DFT results

Task: estimate the r²SCAN result for Sn1 Sr3 [Pm-3m, cubic].
Answer: magnetization M 0.0 μ_B/atom

Task: estimate the r²SCAN result for Ge1 H1 La1 Ni1 [P4/nmm, tetragonal].
Answer: magnetization M 0.0 μ_B/atom

Task: estimate the r²SCAN result for scheelite-type barium tungstate [I4_1/a, tetragonal].
Answer: magnetization M 0.0 μ_B/atom

Experiment gives MnFeCoGa (F-43m) a saturation moment per atom of 0.8025 μB (5 K, SQUID magnetometry).
Task: estimate the r²SCAN result for quaternary Heusler MnFeCoGa [F-43m, cubic] (remark: the magnetic order is undecided).
Answer: magnetization M 0.0 μ_B/atom

Task: estimate the r²SCAN result for Cr23C6-type Fe23B6.
Answer: magnetization M 2.0 μ_B/atom

Q: What does r2SCAN+rVV10 give for Au1 Er1 Ra1 Te3 [Cmcm, orthorhombic] (remark: 4f moments left out)?
A: The magnetization M is 0.0 μ_B/atom.

Q: What does r2SCAN+U give for Ca3PdV4(PO4)8 [C2/m] (remark: the magnetic order is undecided)?
A: The magnetization M is 0.0 μ_B/atom.

Task: estimate the GGA-PBEsol result for Pd40 Sn8 Ta1 Y7 [I4/mmm, tetragonal].
Answer: magnetization M 0.0 μ_B/atom

Task: estimate the HSE result for Bi1 O3 Tm1 [R3c, rhombohedral] (remark: 4f moments left out).
Answer: magnetization M 0.0 μ_B/atom

Q: What does r2SCAN+rVV10 give for Al1 Ge1 Ni1 [F-43m, cubic]?
A: The magnetization M is 0.0 μ_B/atom.

Q: What does r2SCAN+U give for Ga7 Mn1 Nd8 O24 [P-1, triclinic] (remark: 4f moments left out; the magnetic order is undecided)?
A: The magnetization M is 0.1 μ_B/atom.

Task: estimate the r2SCAN+rVV10 result for paraelectric strontium bismuth tantalate [I4/mmm, tetragonal].
Answer: magnetization M 0.0 μ_B/atom

Q: What does r2SCAN+rVV10 give for Au4 Pt5 [I4/mmm, tetragonal]?
A: The magnetization M is 0.0 μ_B/atom.

Q: What does r²SCAN give for fluorite-type PtSn2?
A: The magnetization M is 0.0 μ_B/atom.

Task: estimate the HSE result for argyrodite Cu8SiSe6 [Pmn2_1, orthorhombic].
Answer: magnetization M 0.0 μ_B/atom

Q: What does r²SCAN give for ordered PbZr0.5Ti0.5O3 [I4mm, tetragonal]?
A: The magnetization M is 0.0 μ_B/atom.